First-principles data

Crystal  Symmetry  Case  Method  Remark  Result  lab value
BAlP2  P3m1  -  MS2  -  atomic volume 15.8 Å³ per atom  -
Cd4SSe3  Cm  -  PBEsol  -  atomic volume 27.1 Å³ per atom  -
CoPdGeSi  Pm  -  r2SCAN  -  density of states within about 0.2 eV of the Fermi energy 0.282 states/eV per atom  -
In2PAs  P-4m2  +2.25% uniaxial strain along [001]  GFN1-xTB (tight binding)  -  atomic volume 27.4 Å³ per atom  -
RuNiAl2  P4/mmm  +4.5% shear, axes [100] and [001]  LAK  -  density of states within about 0.2 eV of the Fermi energy 0.324 states/eV per atom; ⟨v_F⟩ 5.550 10⁵ m/s; E(ε) − E(0) 9.213 meV per atom; shear stress component 5.133 GPa  -
hexagonal delafossite copper scandium oxide  -  -1% biaxial strain parallel to (0001)  PBE  doubtful  harmonic mean of the directional hole effective masses 1.960 m_e  -
ZrWMo2Se2Te6  Pm  at 8 GPa  rev-vdW-DF2  -  longest W–neighbour distance in the first coordination sphere 2.812 angstrom; volume strain ε_V -12.91 %  -
LiNi2Sn  Fm-3m  in the MnNi2Sn lattice  PBEsol  -  density of states within about 0.2 eV of the Fermi energy 0.613 states/eV per atom; ⟨v_F⟩ 5.390 10⁵ m/s; largest atomic spin magnetic moment 0.000 Bohr magnetons  -
CeCu3GaAl  P2/m  +1.2% biaxial strain in the (010) plane  LDA  -  E(ε) − E(0) 2.951 meV per atom; average in-plane stress (tensile positive) 2.493 GPa  -
PdAu3  I4/mmm  -1.5% strain applied along the [001] axis  PET-OMat-S (machine-learned potential)  -  E(ε) − E(0) 0.365 meV per atom; stress along the uniaxial loading direction (positive for tension) -0.446 GPa  -
InAl2N3  Cmc2_1  -  r2SCAN  -  calculated lowest direct bandgap 1.978 eV  -
titanium orthosilicate  P-6m2  -  PBE  -  unit-cell parameter a 5.629 angstrom; c-axis lattice parameter 9.142 angstrom; density 1.853 g/cm³; mean nearest-neighbor separation 1.674 angstrom  -
In3Al3NSb5  Pm  -  PET-OMAD-S (machine-learned potential)  -  enthalpy of formation -0.03 eV per atom  -
cinnabar (HgS)  P3221  -  PBE+D3(BJ)  -  lowest zone-center optical phonon frequency (negative if imaginary) 33.90 cm^-1  -
orthorhombic indium monosulfide  Pnnm  -  PET-MAD-S 1.6 (machine-learned potential)  without LO-TO splitting  maximum zone-center phonon frequency (no LO-TO splitting) 340 cm^-1  highest zone-centre phonon 317.6 cm⁻¹ (single crystal, 300 K, Raman scattering)
MgZn  Pm-3m  at 2.5 GPa  AM05  -  density of states within about 0.2 eV of the Fermi energy 0.308 states/eV per atom; ⟨v_F⟩ 12.78 10⁵ m/s  -
KLaSn2O6  P4/mmm  -0.8% biaxial strain in the (100) plane  MACE-MPA-0 (machine-learned potential)  -  E(ε) − E(0) 1.795 meV per atom; average in-plane stress (tensile positive) -2.650 GPa  -
Cd2Zn3S4Se  R3m  -2.4% biaxial strain parallel to (0001)  PBE  -  m_e* 0.12 m_e  -
Ag2In3  C2/m  -  r²SCAN+rVV10  doubtful: it includes the strain energy of another functional's geometry  enthalpy of formation 0.01 eV per atom  -
hcp ruthenium metal  P6_3/mmc  +1.5% biaxial strain parallel to (10-10)  PBEsol  -  atomic volume 13.6 Å³ per atom  unstrained Ru (P63/mmc): volume 13.57 Å³/atom (diffraction)
TiTaRuAl  P4mm  -  PBE  -  density 9.189 g/cm³; mean nearest-neighbor separation 2.716 angstrom; unit-cell parameter a 2.969 angstrom; c-axis lattice parameter 7.317 angstrom; average Al-site bond length (14 nearest neighbors) 3.022 angstrom  -
Sr4RhNbO8  C2/m  -  r2SCAN  -  enthalpy of formation -2.78 eV per atom  -
CoCuIn  P3m1  -  PBEsol  -  enthalpy of formation 0.30 eV per atom  -
GeSi3O8  Cmmm  +1.5% biaxial strain parallel to (001)  GLLB-SC  -  calculated E_g 6.22 eV  -
LaAg2  P6/mmm  -  LDA  -  density of states within about 0.2 eV of the Fermi energy 0.879 states/eV per atom  -
SrAlSn  P6_3/mmc  -  PBEsol  -  elastic stiffness constant C33 49.52 GPa; elastic stiffness constant C44 37.64 GPa; polycrystalline Poisson's ratio ν (Hill average) 0.202; v_L (polycrystal) 4.287 km s⁻¹; transverse wave speed c_T in a polycrystalline solid 2.619 km s⁻¹; Debye temperature from elastic constants 284.6 K  -
SnGeBi2Te5  P1  P1 site ordering, fraction of unlike pairs = 44%  PET-OMAD-S (machine-learned potential)  -  atomic volume 32.2 Å³ per atom  -
thortveitite-type manganous pyrophosphate  C2/m  -  PBE  -  largest atomic spin magnetic moment 4.432 Bohr magnetons  -
TiTa5Ru6  P2/m  at p = 12 GPa  RPBE  -  density of states within about 0.4 eV of the Fermi energy 0.589 states/eV per atom  -
ZrV3C4  R-3m  -  PET-MAD-S 1.6 (machine-learned potential)  -  lowest zone-center optical phonon frequency (negative if imaginary) 141.9 cm^-1  -
Zr2RuNiSi2  R-3m  -  LDA  -  density of states within about 0.2 eV of the Fermi energy 0.387 states/eV per atom  -
Pd2Ni2GeSi3  Pm  -  PBEsol  -  Debye temperature from elastic constants 422.9 K  -